First-principles data

3R-WS₂ (No. 160), ultrathin sheet, 4 layers | r2SCAN+rVV10 (remark: doubtful) | ionization potential (IP) 5.1 eV; vs experiment: WS2 (R3m): ionisation energy = 5.74 eV (film, 1 layer)
Mg₂CdO₃(100) slab (No. 12), 19.8 Å film | PBEsol | ionization potential (IP) 4.8 eV
Ge3C (P3m1), (11-20) surface, 7.2 Å film | PBEsol | ionization potential (IP) 4.4 eV
AlB3N3P (Cm), (010) surface, 7.0 Å film | PBE | ionization potential (IP) 5.0 eV
GaTeCl (No. 58), ultrathin sheet, 1 layer | LDA | ionization potential (IP) 6.7 eV
SnPtS₄(110) slab (No. 74), 5.1 Å film | PBEsol | ionization potential (IP) 5.6 eV
ordered Ge₀.₅Si₀.₅O₂(100) slab (No. 65), 9.1 Å film | HSE06@PBE | ionization potential (IP) 9.2 eV
SiO₂(110) slab (No. 82), 18.8 Å film | PBE | ionization potential (IP) 8.1 eV; vs experiment: SiO2 (amorphous): ionisation energy = 9.4 eV
NbSiC₂(112̄0) slab (No. 160), 6.4 Å film | PBEsol | ionization potential (IP) 4.2 eV
HfPtS₄ (No. 10), ultrathin sheet, 1 layer | PBEsol | ionization potential (IP) 6.0 eV
BiTeI (P63mc), sheet, 4 layers | r2SCAN+D4 (remark: doubtful) | ionization potential (IP) 4.5 eV
Hf₂SnS₃O₃, ultrathin sheet | HSE06@PBE (remark: doubtful) | ionization potential (IP) 6.4 eV